crystal & symmetry & case & method & remark & highest optical phonon frequency at Γ [cm^-1] & experimental value \\
\hline
GaS (gallium sulfide) & - & nanosheet, under an in-plane biaxial strain of -1.2% & RPBE & without LO-TO splitting & 357 & - \\
Ni3Sb & P63/mmc & +1.5% biaxial strain in the (0001) plane & GGA-PBEsol & without LO-TO splitting & 270 & - \\
ScAl2B2N5 & R3m, #160 & - & PET-OMat-S (machine-learned potential) & without LO-TO splitting & 1121 & - \\
SrAl2SnO6 (strontium aluminum tin oxide) & R3, #146 & - & MACE-MPA-0 (machine-learned potential) & without LO-TO splitting & 703 & - \\
Sc2InGaS6 & P-3m1 & - & SevenNet-l3i5 (machine-learned potential) & without LO-TO splitting & 390 & - \\
HfPbSiGeO8 & Imm2, #44 & - & SevenNet-0 (machine-learned potential) & without LO-TO splitting & 785 & - \\
stannite-type Cu2HgGeS4 & - & biaxially strained by +2.25% in the (001) plane & DFT-LDA & without LO-TO splitting & 370 & - \\
Sr3ReH7 (strontium rhenium hydride) & P6_3/mmc, #194 & - & PET-OMat-S (machine-learned potential) & without LO-TO splitting & 1656 & - \\
SrSnO3 (strontium tin oxide) & I4/mcm, #140 & fixed SrTiO3 cell & GGA-PBEsol & without LO-TO splitting & 908 & - \\
zinc-blende ZnS & - & +1% uniaxial strain parallel to [110] & GGA-PBE & without LO-TO splitting & 261 & unstrained ZnS (F-43m): highest zone-centre phonon 277 cm⁻¹ (Raman scattering at room temperature) \\
YAu2 intermetallic & I4/mmm, #139 & - & PET-OMat-S (machine-learned potential) & without LO-TO splitting & 158 & - \\
Ni3Al intermetallic & Fm-3m, #225 & - & EAM (force field) & without LO-TO splitting & 353 & - \\
MgHgS2 (magnesium mercury sulfide) & R3m, #160 & -1.6% uniaxial strain parallel to [11-20] & PBE+D3 & without LO-TO splitting & 346 & - \\
GaAl2N3 & Cmc21 & -2.4% biaxial strain in the (001) plane, other dimensions held & GGA-PBEsol & without LO-TO splitting & 831 & - \\
PtO2 & - & sheet, +1.6% biaxial strain in its plane & MACE-MPA-0+D3(BJ) (machine-learned potential) & without LO-TO splitting & 498 & - \\
Cd2AsCl & P3m1, #156 & biaxially strained by -2.4% in the (0001) plane & GGA-PBE & without LO-TO splitting & 228 & - \\
AgO (silver oxide) & P4_2/mmc, #131 & - & r²SCAN & without LO-TO splitting & 469 & - \\
AlMoN2 (aluminum molybdenum nitride) & P-3m1, #164 & - & DFT-LDA & without LO-TO splitting & 740 & - \\
Hg6ZnS7 (mercury zinc sulfide) & I-4m2, #119 & - & Stillinger-Weber (force field) & without LO-TO splitting & 427 & - \\
Sr2TiPbO6 & P4/mmm & - & SevenNet-0 (machine-learned potential) & without LO-TO splitting & 723 & - \\
Ag2MnSn intermetallic & Fm-3m, #225 & - & GGA-PBE & without LO-TO splitting & 133 & - \\
YSc2N3 (yttrium scandium nitride) & P-3m1, #164 & - & MACE-MPA-0 (machine-learned potential) & without LO-TO splitting & 626 & - \\
CaAl2 intermetallic & I4/mmm, #139 & fixed CaCd2 cell & GGA-PBEsol & without LO-TO splitting & 217 & - \\
InGaSe2 & R3m & - & SevenNet-l3i5+D3(BJ) (machine-learned potential) & without LO-TO splitting & 258 & - \\
Pd2GeSi & P2_1/m, #11 & - & PET-OMat-S (machine-learned potential) & without LO-TO splitting & 333 & - \\
SnGeO4 & Cmmm & +2% biaxial strain in the (001) plane, other dimensions held & PBEsol+D3(BJ) & without LO-TO splitting & 731 & - \\
L21 VCo2Al & - & - & r²SCAN & without LO-TO splitting & 364 & - \\
SiGe & Ama2 & +1.5% shear strain between [001] and [010] & DFT-LDA & without LO-TO splitting & 482 & Si0.5Ge0.5 (diamond-type random alloy, Fd-3m): highest zone-centre phonon 490 cm⁻¹ (film, 300 K, Raman scattering) \\
GaAlAsSb & R3m & +2% biaxial strain in the (10-10) plane & PET-MAD-S 1.6 (machine-learned potential) & without LO-TO splitting & 319 & - \\
HfSSe & - & nanosheet & GGA-PBE & without LO-TO splitting & 302 & - \\
In3PAs2 & Cmc2_1, #36 & - & GFN1-xTB (tight binding) & without LO-TO splitting & 335 & - \\
WSe2 (tungsten selenide) & - & nanosheet, under an in-plane biaxial strain of +0.5% & SevenNet-l3i5 (machine-learned potential) & without LO-TO splitting & 292 & - \\